First-principles data

Q: What does DFT-PBE give for rock-salt LaSb (Fm-3m) (+0.5% biaxial strain in the (001) plane)?
A: The density is 6.119 g/cm³, the mean distance to the nearest neighbour is 3.269 Å, the shortest distance from Sb to its first shell of neighbours is 3.269 Å, the longest distance from Sb to its first shell of neighbours is 3.289 Å and the strain normal to the (001) plane is -0.121 %.

Q: What does DFT-PBEsol give for B1 MgS?
A: The density is 2.694 g/cm³, the mean distance to the nearest neighbour is 2.590 Å, the lattice constant a is 5.180 Å and the mean distance from the Mg site to its 6 nearest neighbours is 2.590 Å.
In experiments on it, the density is 2.68 g/cm³ (cubic, theoretical density) and a = 5.19 Å (cF8).

Task: estimate the DFT-r2SCAN result for ZrGe₂Si₃N₈ (C2, #5).
Answer: density 4.671 g/cm³, mean distance to the nearest neighbour 1.767 Å, lattice constant a 9.544 Å, lattice constant b 6.686 Å, lattice constant c 6.542 Å and β of the conventional cell 132.5 °

Task: estimate the DFT-PBEsol result for BaFe₂SnO₆ (P4/mmm, #123).
Answer: density 6.863 g/cm³, mean distance to the nearest neighbour 2.055 Å, lattice constant a 3.843 Å, lattice constant c 7.599 Å and mean distance from the Sn site to its 12 nearest neighbours 2.651 Å

Q: What does DFT-PBEsol give for CaSO₄ (F4̄3m, #216) (uniaxially strained by +0.5% along [001])?
A: The density is 1.494 g/cm³, the mean distance to the nearest neighbour is 1.595 Å, the shortest distance from S to its first shell of neighbours is 1.477 Å, the longest distance from S to its first shell of neighbours is 1.477 Å and the mean transverse strain is -0.236 %.
When unstrained CaSO4 (Cmcm) is measured, the density is 2.96 g/cm³ (anhydrous).

Task: estimate the DFT-PBEsol result for BaMn₂As₂ (I4/mmm, #139).
Answer: density 6.299 g/cm³, mean distance to the nearest neighbour 2.636 Å, lattice constant a 4.010 Å, lattice constant c 13.02 Å and mean distance from the As site to its 4 nearest neighbours 2.449 Å
When it is measured, a = 4.168, c = 13.468 Å (tetragonal ThCr2Si2-type, 300 K, neutron powder diffraction).

Task: estimate the DFT-PBE result for TaNbGe (P3m1).
Answer: density 10.44 g/cm³, mean distance to the nearest neighbour 2.651 Å, lattice constant a 3.343 Å, lattice constant c 5.693 Å and mean distance from the Ge site to its 6 nearest neighbours 2.653 Å

Task: estimate the DFT-PBEsol result for ordered HgS₀.₆Se₀.₄ (R3m, #160).
Answer: density 7.763 g/cm³, mean distance to the nearest neighbour 2.571 Å, lattice constant a 4.233 Å, lattice constant c 51.98 Å and mean distance from the Hg site to its 4 nearest neighbours 2.596 Å